compound  space group  case  functional  remark  result  measured
Ni2GeSi(001)  P21  t_film = 4.6 Å  DFT (PBE)  doubtful: it includes the strain energy of another functional's geometry  surface energy 0.52 J/m^2  -
SnSiO4  -  (100) slab, with a thickness of about 9 Å, orientation given in the ordered crystal's own axes  WC  -  electron affinity 5.58 eV  -
Al2Ti4CN(10-10)  P-3m1  t_film = 5.2 Å  DFT (PBEsol)  -  average nearest-neighbor distance 2.199 Å; distance between the top and bottom atomic planes of the slab 5.814 Å; minimum distance between any two atoms 1.997 Å  -
tungsten(IV) sulfide (WS2)  -  P_S defect in a sheet, in-plane biaxial strain ε = -2%, substitution fraction 1/24  DFT (PBE)  -  lattice parameter a 3.123 Å; separation of the outermost nuclei along the surface normal 3.292 Å; ⟨d_NN⟩ (dopant site, 3-fold coordination) 2.457 Å; relative variation of the area per atom 0.000 %  -
silver diphosphide (AgP2)  P21/c  Sn_P defect (5-fold site), 1/16 substitution  DFT-LDA  doubtful: it includes the strain energy of another functional's geometry  substitution energy 0.78 eV  -
antifluorite dimagnesium stannide  Fm-3m  -  DFT (PBEsol)  -  density of states within about 0.4 eV of the Fermi energy 0.127 states/eV per atom  -
wurtzite cadmium(II) telluride(11-20)  -  t_film = 11.5 Å  PBE+D3(BJ)  -  VBM depth below vacuum 5.33 eV  CdTe (F-43m): ionisation energy 5.78 eV
SiGeO4  Pnc2  -  DFT (r2SCAN)  -  computed maximum gap around the Fermi energy 4.198 eV; computed energy separation between the highest filled and lowest empty states 4.198 eV  -
W3MoS8  P-6m2  neutral Mo-on-W antisite (site 2 of 2), 36-atom cell, from the pure elements  DFT-LDA  doubtful: it includes the strain energy of another functional's geometry  energy of formation -0.22 eV  -
B2 RuTi  -  V_Ti[0] defect, 32-atom simulation cell, Ti-rich chemical potentials  PET-OMAD-S (machine-learned potential)  -  energy of formation 3.52 eV  -
face-centered cubic cobalt metal(111)  -  t_film = 6.1 Å  DFT (PBE)  -  surface energy 2.16 J/m^2  Co (Fm-3m): mean surface energy 1.95 J/m² (solid-vapour, near melting point)
ScNaRbCsF6  F-43m  V_Na[0] defect, 40-atom supercell  DFT (PBEsol)  -  total spin magnetic moment of the cell 1 Bohr magnetons; highest spin magnetic moment among all atomic sites 0.072 Bohr magnetons  -
niobium hemicarbide (Nb2C)  -  (10-10) slab, around 11 angstroms thick, outermost niobium swapped out for tungsten  DFT-LDA  -  electron work function 4.35 eV  -
Al2Cu2AgNi(110)  P4mm  t_film = 4.3 Å  DFT (PBE)  -  electron work function 4.63 eV  -
indium metal (In)  I4/mmm  (100) facet, t_film = 13.4 Å  DFT (PBEsol)  -  surface energy 0.54 J/m^2  In (I4/mmm): mean surface energy 0.63 J/m² (generally measured just below the melting point)
SnTi2Sr2BaO9  P3m1  -  DFT (r2SCAN)  -  ΔE_f -3.15 eV/atom  -
Sn3SiGe2C6  Cm  Ga_Ge defect, 1/6 substitution  rSCAN  doubtful: it includes the strain energy of another functional's geometry  substitution energy 0.53 eV  -
1T-PtSe2  P-3m1  -  r2SCAN+D3(BJ)  -  V/N 20.9 Å³ per atom  volume 20.18 Å³/atom (diffraction)
C11b CuHf2(001)  -  t_film = 16.8 Å  DFT (PBEsol)  doubtful: it includes the strain energy of another functional's geometry  surface energy 2.77 J/m^2  -
MoTiS4  P-6m2  In_Ti defect, 1/4 substitution  GFN1-xTB (tight binding)  doubtful: it relaxed to a cell whose proportions differ from the given one's by over 8%  density of states within about 0.4 eV of the Fermi energy 0.561 states/eV per atom  -
In2AgNaS4  C2  -  PET-MAD-S 1.6+D3(BJ) (machine-learned potential)  -  V/N 25.1 Å³ per atom  -
GeSi5N8  I-4  V_N[0] defect (next to 1 Ge and 2 Si), 28-atom cell, chemical potentials of the pure elements  MACE-MPA-0 (machine-learned potential)  -  energy of formation 3.29 eV  -
Li6Ta2NbO6  P-31m  -  DFT (PBE)  -  density of states within about 0.4 eV of the Fermi energy 0.173 states/eV per atom  -
NbW2VS8  Pmm2  -  vdW-DF  -  density of states within about 0.4 eV of the Fermi energy 0.288 states/eV per atom; electron spin polarization in an energy window around E_F -15.69 %; highest spin magnetic moment among all atomic sites 0.980 Bohr magnetons  -
PtNiAl3  P3m1  Mn substituting for Ni, 1 in 6  DFT (r2SCAN)  -  lattice parameter a 4.139 Å; lattice parameter c 5.053 Å; ⟨d_NN⟩ (dopant site, 11-fold coordination) 2.653 Å; change in cell volume per atom 1.569 %  -
W4As4I3Br  Pm  -  DFT-LDA  doubtful: it includes the strain energy of another functional's geometry  ΔE_f 0.02 eV/atom  -
alpha′-InAg3  -  O_i[0] defect, 32-atom supercell  DFT (r2SCAN)  doubtful  density of states within about 0.4 eV of the Fermi energy 0.267 states/eV per atom  -
Ga4P2NAs  Ima2  -  MACE-MPA-0 (machine-learned potential)  -  V/N 19.0 Å³ per atom  -
Al2CuRu(110)  P4/mmm  t_film = 6.4 Å  DFT (PBEsol)  -  electron work function 4.81 eV  -
TaZrC2(110)  P4/mmm  t_film = 9.1 Å  MACE-MPA-0 (machine-learned potential)  -  surface energy 1.94 J/m^2  -
ScInGe2O7  C2  -  DFT (PBE)  -  bulk modulus 134 GPa  -
TlLuPI  R3m  isolated sheet, 3 monolayers  rev-vdW-DF2  doubtful  VBM depth below vacuum 5.52 eV  -